Computed values

TbNi2Ir3 [P6/mmm], (11-22) surface, no spin | r²SCAN | surface energy 2.42 J/m2
CoAl6 [Cmcm], (100)-oriented surface, without spin polarization | r²SCAN+rVV10 | surface energy 1.25 J/m2
BaFe2Al9 [P6/mmm] | r²SCAN | density 3.76 g/cm³ | energy above competing phases -11 meV/atom | cohesive energy 3.91 eV/atom | states at Fermi level 0.46 per eV per atom [expt.: density = 3.64 g/cm³ (single crystal, measured density)]
Cd3In2S6 [Cm], carriers: holes | PBEsol, with HSE06's band energies | hole mobility from full matrix elements, along the best axis 27 cm²/(V s) | weighted hole mobility, the mobility times the density-of-states mass to the power 3/2 51 cm²/(V s) | momentum relaxation time of holes 7 fs | size of the Seebeck coefficient with 10¹⁸ holes per cm³, by that model 570 μV/K | acoustic phonons' share of the holes' resistance, to the nearest 5% 5 % | holes' density-of-states mass on HSE06's bands 2.61 mₑ
Ni3TeSe [P21/m] | r²SCAN+rVV10 | formation energy -0.17 eV/atom
Cr4SiSe8 [F-43m] | r²SCAN | volume 21.7 Å³/atom
thulium phosphate [I41/amd] | HSE (remark: 4f levels left out) | calculated band gap 8.20 eV
MgZn4Te5 [P3m1] | HSE | electronic permittivity 6.74 | lowest optical vibration at Γ 16 cm⁻¹ | highest vibration at Γ, with the longitudinal shift 296 cm⁻¹
AgZn2BO4 [I-42m] | full matrix elements in PBEsol, on HSE06's bands | electron mobility from full matrix elements 170 cm²/(V s)
lutetium(III) selenide [Fddd] | r²SCAN | shear modulus 33 GPa | Young's modulus 80 GPa
Ce2BiN [P4/nmm] | r²SCAN | bulk modulus 58 GPa
copper metavanadate [P-1] | HSE | free path beyond which half of the heat is carried at 300 K by the Boltzmann equation in HSE06 4.3 nm | share of the heat-carrying phonons' scattering that is by four-phonon collisions at 300 K by the Boltzmann equation in HSE06 21.3 %
ordered InAs0.5P0.5 [P-4m2], (111)-oriented surface | r²SCAN+rVV10 | surface energy 0.95 J/m2
SrCu4Sn2 [I4/mcm] | GGA-PBEsol | magnetic moment 0.00 μB/atom
Mg4Rh7P6 [Im-3m] | r²SCAN+rVV10 | bulk modulus 172 GPa
α-germanium selenide | r²SCAN+rVV10 | volume 23.6 Å³/atom [expt.: volume = 22.57 Å³/atom (diffraction)]
Sr3Sc4O9 [R3] | r²SCANh | volume 13.6 Å³/atom
lutetium sulfide [R-3c], temperature: 300 | Boltzmann equation in the hybrid HSE06 | mean lattice thermal conductivity at 300 K by the Boltzmann equation in HSE06 6.33 W/(m K) | lattice thermal conductivity in its worst direction at 300 K by the Boltzmann equation in HSE06 5.84 W/(m K) | ratio of the best direction's lattice thermal conductivity to the worst's at 300 K by the Boltzmann equation in HSE06 1.25 | mean width of the phonons, as a share of their frequency, at 300 K by the Boltzmann equation in HSE06 1.76 % | share of the lattice thermal conductivity that is tunnelling between modes at 300 K by the Boltzmann equation in HSE06 2.02 %
cobalt sulfarsenide [Pca21] | r²SCAN | shear modulus 120 GPa | Young's modulus 281 GPa
ThRhCd2 [Cmcm], (041)-oriented surface | r²SCAN | surface energy 1.30 J/m2
Mg5Ga6 [Cmmm] | r²SCAN, from the optical spectrum | plasma energy of the free electrons 6.07 eV
CuIn2Se3I [Cm] | r²SCAN | formation energy -0.59 eV/atom
Bi7Ta3O18 [C2/m], (20-1)-oriented surface | r²SCAN | surface energy 0.65 J/m2
Ba3AlP3 [Cmce] | HSE | calculated band gap 1.35 eV
PbHo5Te4 [I4/m] | r²SCAN+rVV10 | density 8.97 g/cm³ | energy above competing phases 8 meV/atom | states at Fermi level 0.40 per eV per atom
Na13Cd3 [Amm2] | r²SCAN+rVV10 | magnetic moment 0.00 μB/atom
PtAu3 [P4/mmm] | r²SCAN | shear modulus 23 GPa | Young's modulus 66 GPa
ZnIn2GeAs4 [I-42m] | HSE06 with spin-orbit coupling where it matters, over all directions | electron effective mass 0.05 m_e
Li2Ag5Ga [Pbam] | r²SCAN, with independent particles | film's extinction coefficient k at 193 nm 1.28 | film's refractive index n at 193 nm 0.95
Zr2Te3 [P-31c], (11-23)-oriented surface | r²SCAN | surface energy 0.53 J/m2
SrAgBi [P63/mmc] | GGA-PBEsol | bulk modulus 42 GPa
Th2S3-type titanium(III) oxide | r²SCAN | lattice thermal conductivity in its best direction at 300 K by the Boltzmann equation in r2SCAN 26.09 W/(m K)